formula  symmetry  case  observed  theory  remark  result
wolframite-type magnesium molybdate  No. 13  Ca dopant on a Mg site, site fraction 1/4  undoped MgMoO4 (C2/m): band gap = 4.97 eV (single crystal, optical absorption edge)  MS-B86bl  -  calculated largest energy gap near the Fermi level 2.872 eV; calculated energy gap between occupied and unoccupied states 2.872 eV
CuWO$_3$F$_2$  No. 11  Fe dopant on a Cu site, site fraction 1/4  -  HSE06 hybrid DFT  doubtful  calculated largest energy gap near the Fermi level 0.736 eV
B20 ruthenium monosilicide  -  Rh dopant on a Ru site, site fraction 1/16  undoped RuSi (P213): band gap = 0.26 eV (electrical transport)  M08-SO  doubtful  calculated largest energy gap near the Fermi level 0.248 eV; calculated energy gap between occupied and unoccupied states 0.000 eV; net spin magnetization integrated over the cell 1 Bohr magnetons
Y$_3$Sc$_2$Al$_2$N$_7$  No. 166  -  -  HSE06 hybrid DFT  -  calculated largest energy gap near the Fermi level 1.107 eV; calculated energy gap between occupied and unoccupied states 1.107 eV
ScTl$_2$SbTe$_4$  No. 10  -  -  r2SCAN meta-GGA  -  calculated largest energy gap near the Fermi level 0.392 eV; calculated energy gap between occupied and unoccupied states 0.392 eV
Ca$_2$MnSnSe$_4$  No. 10  neutral Mn vacancy defect, 32-atom simulation cell  -  r2SCAN meta-GGA  -  calculated largest energy gap near the Fermi level 1.390 eV; calculated energy gap between occupied and unoccupied states 0.000 eV
BaWN3  P1  C substituting for N (site 5 of 6), 1 in 18  -  r2SCAN+rVV10  -  calculated largest energy gap near the Fermi level 0.510 eV; calculated energy gap between occupied and unoccupied states 0.510 eV
bixbyite In2O3  Ia-3  Sb substituting for In (site 1 of 2), 1 in 16  undoped In2O3 (Ia-3): band gap = 2.61 eV (indirect)  DFT (PBEsol)  doubtful  calculated largest energy gap near the Fermi level 0.785 eV
Sr$_2$Bi$_2$O$_7$  No. 74  Ba dopant on a Sr site (site 1 of 2), site fraction 1/8  -  revPBE0+SOC  -  calculated largest energy gap near the Fermi level 2.390 eV; calculated energy gap between occupied and unoccupied states 2.390 eV
magnesium metasilicate post-perovskite  No. 63  -  MgSiO3 (enstatite, Pbca): band gap = 8.8 eV (300 K, normal-incidence specular reflectance)  DSH  -  calculated largest energy gap near the Fermi level 8.476 eV; calculated energy gap between occupied and unoccupied states 8.476 eV
Ga$_3$As$_2$Sb  No. 157  Ge dopant on an As site (site 2 of 2), site fraction 1/12  -  HSE06 hybrid DFT  -  calculated largest energy gap near the Fermi level 0.389 eV; calculated energy gap between occupied and unoccupied states 0.000 eV
delafossite copper gallium oxide  -  Pd dopant on a Cu site, 7.69% Pd doping  undoped CuGaO2 (R-3m): band gap = 2.55 eV (powder, optical absorption)  PBE0  doubtful  calculated largest energy gap near the Fermi level 2.042 eV
CdIn$_2$GeN$_4$  No. 121  neutral N vacancy defect, 32-atom simulation cell  -  r2SCAN meta-GGA  -  calculated largest energy gap near the Fermi level 1.201 eV; calculated energy gap between occupied and unoccupied states 0.000 eV
In$_4$GaAlN$_6$  No. 143  -  -  r2SCAN+D3(BJ)  -  calculated largest energy gap near the Fermi level 0.807 eV; calculated energy gap between occupied and unoccupied states 0.807 eV
ordered Sc$_{0.125}$Ga$_{0.125}$Al$_{0.75}$N  No. 6  -  -  HISS  -  calculated largest energy gap near the Fermi level 5.787 eV; calculated energy gap between occupied and unoccupied states 5.787 eV
Mg$_4$HfSnO$_8$  No. 216  -  -  DFT-LDA  -  calculated largest energy gap near the Fermi level 2.658 eV; calculated energy gap between occupied and unoccupied states 2.658 eV
BaSr$_2$Sc$_2$O$_6$  No. 139  -  -  DFT-LDA  -  calculated largest energy gap near the Fermi level 1.868 eV; calculated energy gap between occupied and unoccupied states 1.868 eV
3R-cuprous aluminate  -  Ta dopant on a Cu site, 11.1% Ta doping  -  DFT (PBEsol)  -  calculated largest energy gap near the Fermi level 0.593 eV; calculated energy gap between occupied and unoccupied states 0.239 eV
In$_2$GaAl$_3$As$_6$  No. 157  neutral In antisite on the Al site, 36-atom simulation cell  -  HSE06 hybrid DFT  -  calculated largest energy gap near the Fermi level 1.540 eV; calculated energy gap between occupied and unoccupied states 1.540 eV
Rb$_2$ZnAsH  No. 11  -  -  MS-PBEl  -  calculated largest energy gap near the Fermi level 1.934 eV; calculated energy gap between occupied and unoccupied states 1.934 eV
SrCaMgPAs  Cmc21  -  -  DFT-LDA  -  calculated largest energy gap near the Fermi level 1.073 eV; calculated energy gap between occupied and unoccupied states 1.073 eV
tantala (Ta$_2$O$_5$)  No. 65  Au dopant on a Ta site, site fraction 1/8  undoped Ta2O5 (phase not stated): band gap = 4.0 eV  PBEsol+SOC  -  calculated largest energy gap near the Fermi level 0.678 eV; calculated energy gap between occupied and unoccupied states 0.678 eV
ordered Mg$_{0.25}$Cd$_{0.75}$Te  No. 38  As dopant on a Te site (next to 2 Cd and 2 Mg), site fraction 1/16  -  GAM  -  calculated largest energy gap near the Fermi level 1.098 eV; calculated energy gap between occupied and unoccupied states 0.000 eV
BaTa2O6  P4/mmm  neutral O vacancy (2-fold site), 36-atom cell  undoped BaTa2O6 (orthorhombic): band gap = 4.1 eV  r2SCAN meta-GGA  doubtful: the moment doesn't fit the electron count, so bands are partly filled on this k-mesh  calculated largest energy gap near the Fermi level 2.408 eV; calculated energy gap between occupied and unoccupied states 0.000 eV
AcPtI  -  neutral I-on-Pt antisite in a sheet, 24-atom cell  -  HSE06 hybrid DFT  -  calculated largest energy gap near the Fermi level 0.783 eV; calculated energy gap between occupied and unoccupied states 0.000 eV
Pb$_7$S$_2$Se$_3$Te$_2$  No. 2  I dopant on a Se site (site 1 of 2), site fraction 1/6  -  HSE06 hybrid DFT  -  calculated largest energy gap near the Fermi level 0.898 eV; calculated energy gap between occupied and unoccupied states 0.000 eV
Al$_6$PAs$_5$  No. 21  neutral P antisite on the Al site (next to 3 As and 1 P), 48-atom simulation cell  -  HSE06 hybrid DFT  -  calculated largest energy gap near the Fermi level 1.165 eV; calculated energy gap between occupied and unoccupied states 0.669 eV
ScSe2  -  sheet  -  HISS  -  calculated largest energy gap near the Fermi level 3.028 eV; calculated energy gap between occupied and unoccupied states 3.028 eV
altaite (lead(II) telluride)  -  -  band gap = 0.29 eV (NaCl type, at L)  DFT (PBEsol)  -  calculated largest energy gap near the Fermi level 0.645 eV; calculated energy gap between occupied and unoccupied states 0.645 eV
RbK₄CuSb₂  R3̄m, no. 166  V(Rb) (q = 0), 32-atom host supercell  -  DD-RSH-CAM  -  calculated largest energy gap near the Fermi level 1.165 eV; calculated energy gap between occupied and unoccupied states 0.463 eV; net spin magnetization integrated over the cell 1 Bohr magnetons; max. atomic spin moment m$_s$ 0.094 Bohr magnetons
ordered Sc$_{0.4}$Ga$_{0.2}$Al$_{0.4}$N  No. 166  In dopant on a Ga site, site fraction 1/4  -  GW (G₀W₀@r2SCAN)  -  calculated largest energy gap near the Fermi level 2.569 eV; calculated energy gap between occupied and unoccupied states 2.569 eV
BaCaGeS₄  P2₁/m, no. 11  V(Ca) (q = 0), 56-atom host supercell  -  WC  -  calculated largest energy gap near the Fermi level 2.406 eV; calculated energy gap between occupied and unoccupied states 0.000 eV